| crystal | symmetry | case | method | remark | result | experiment |
|---|---|---|---|---|---|---|
| Zn3CdTe4 | P3m1, #156 | - | PET-MAD-S 1.6 (machine-learned potential) | - | mean lattice thermal conductivity at 300 K 7.303 W/(m K); lattice thermal conductivity across the c axis at 300 K 8.307 W/(m K); lattice thermal conductivity along the c axis at 300 K 5.296 W/(m K); mean lattice thermal conductivity at 300 K with a single isotope of each element 7.517 W/(m K) | - |
| SnZnAs2 | P-4m2, #115 | - | GW (G0W0@HSE06) | - | calculated band gap 0.60 eV | SnZnAs2 (I-42d): band gap = 0.75 eV |
| tetragonal SiS2 | I-42d, #122 | +0.5% [100] uniaxial strain | MN12-SX | - | calculated smallest direct gap 4.319 eV | - |
| Ta2NbHfGe2 | Cmcm, #63 | - | HSE06 hybrid DFT | - | volume 17.7 Å³/atom | - |
| Al2GaN3 | Imm2, #44 | pressure: 20 GPa | r2SCAN+D3(BJ) | - | lowest optical phonon at the zone centre (negative if imaginary) 219.0 cm⁻¹; mean electronic relative permittivity 4.457; long-wavelength refractive index (mean over directions) 2.111 | Al2GaN3 (alloy, P63mc): refractive index = 2.211 (film, along c, prism coupling at 632.8 nm) |
| Ga2AuCu3Ca4 | Cm, #8 | - | r2SCAN meta-GGA | - | density of states within about 0.4 eV of the Fermi level 0.466 states/eV per atom; highest zone-centre vibration of the computed cell 211.5 cm⁻¹; energy of mixing from Ca2Cu2Ga and Ca2Au2Ga in the Immm structure -8.794 meV/atom | - |
| Mg2CaSr3 | P4/mmm, #123 | - | r2SCAN meta-GGA | - | density 2.358 g/cm³; mean distance to the nearest neighbour 3.704 Å; lattice constant a 4.186 Å; lattice constant c 14.13 Å; mean distance from the Sr site to its first shell of neighbours 3.909 Å | - |
| Mn3Si | Pm-3m, #221 | - | r2SCAN meta-GGA | - | volume 12.0 Å³/atom | Mn3Si (Fm-3m): volume = 11.67 Å³/atom (diffraction) |
| cubic perovskite NbBaO3 | Pm-3m, #221 | - | AM05 | - | density of states within about 0.4 eV of the Fermi level 0.252 states/eV per atom | - |
| Ga4SeSTe4 | P1, #1 | - | r2SCAN meta-GGA | - | mean electron effective mass 0.32 m_e | - |
| Cu2W | P6/mmm, #191 | cell parameters taken from TiCu2 | r2SCAN meta-GGA | doubtful | resistivity from phonons at 300 K (in the basal plane) 41.30 μΩ cm; resistivity from phonons at 300 K (along c) 21.14 μΩ cm; electron-phonon coupling constant λ 0.593; electrons' mean free path at 300 K 3.464 nm | - |
| InSrGe | C2/m, #12 | - | r2SCAN+D3(BJ) | doubtful: it includes the strain energy of another functional's geometry | formation energy -0.59 eV/atom | - |
| Zn3Ga3Sb2AsS3 | Cm | - | r2SCAN+D3(BJ)-ATM | - | hole mass (harmonic mean over directions) 0.173 m_e; energy of mixing from ZnGaAsS and ZnGaSbS in the R3m structure 2.791 meV/atom | - |
| SnHg2CdTe4 | I-4, #82 | - | HSE06 hybrid DFT | - | calculated band gap 0.75 eV | - |
| Al3CuNiPt | P3m1, #156 | -2.4% [1-100] uniaxial strain | r2SCAN meta-GGA | doubtful | energy relative to the unstrained cell 3.691 meV/atom | - |
| AsSCl | P21/m, #11 | - | HSE06+D3 | without LO-TO splitting | highest zone-center phonon frequency 394 cm-1 | - |
| Ag2AsS3 | Imm2, #44 | (100) in-plane biaxial strain of -4.5%, no out-of-plane cell relaxation | optB88-vdW | - | energy relative to the unstrained cell 31.42 meV/atom; mean in-plane stress, positive in tension -5.212 GPa | - |
| In6PSb5 | Pmm2, #25 | - | DFT (PBEsol) | - | elastic Debye temperature 203.5 K | - |
| Zn2HfSiO6 | R3 | - | MGGAC | - | calculated smallest direct gap 4.428 eV | - |
| LiCsSe | P4/nmm, #129 | - | PET-OMat-S (machine-learned potential) | - | lowest optical phonon at the zone centre (negative if imaginary) 52.95 cm⁻¹; mean lattice thermal conductivity at 300 K 0.953 W/(m K); lattice thermal conductivity across the c axis at 300 K 1.187 W/(m K); lattice thermal conductivity along the c axis at 300 K 0.484 W/(m K); mean lattice thermal conductivity at 300 K with a single isotope of each element 0.958 W/(m K) | - |
| V2TiO4 | Imma, #74 | - | HSE06 hybrid DFT | - | lowest optical phonon at the zone centre (negative if imaginary) 177.7 cm⁻¹ | - |
| Zn2HgMg2S5 | R3m, #160 | - | vdW-DF3-opt2 | doubtful: it includes the strain energy of another functional's geometry | formation energy -1.00 eV/atom | - |
| MgTiF6 | Fm-3m | - | DFT (PBEsol) | doubtful | hole mass (harmonic mean over directions) 3.101 m_e | - |
| Ga2Sr3O6 | I4/mmm, #139 | - | SevenNet-0 (machine-learned potential) | without LO-TO splitting | highest zone-center phonon frequency 614 cm-1 | - |
| Na2LiBN2 | I4/mmm, #139 | - | WC | - | formation energy -0.42 eV/atom | - |
| zinc-blende GaAs | F-43m, #216 | +1.5% [001] uniaxial strain | r2SCAN meta-GGA | - | volume 22.9 Å³/atom | unstrained GaAs (F-43m): volume = 22.59 Å³/atom (diffraction) |
| Mg2Cd3S3Te2 | R3m | - | HSE06 hybrid DFT | - | formation energy -0.90 eV/atom | - |
| Al5As2Sb3 | I-4m2, #119 | +2% isotropic strain within the (001) plane | HSE06 hybrid DFT | - | calculated band gap 1.32 eV | - |
| B4N2PAs | R3m, #160 | ε = -1.5% along [0001], all other strain components zero | PET-MAD-S 1.6 (machine-learned potential) | - | energy relative to the unstrained cell 3.937 meV/atom; uniaxial stress, positive in tension -9.352 GPa | - |
| MgCd2Zn3Te6 | P3m1 | - | r2SCAN meta-GGA | - | hole mass (harmonic mean over directions) 0.337 m_e | - |
| W3Ti2TaC3 | P3m1, #156 | - | PET-OMat-S (machine-learned potential) | - | volume 12.9 Å³/atom | - |
| Y2Sc2Sn2N | I4/mmm | - | r2SCAN meta-GGA | - | volume 22.3 Å³/atom | - |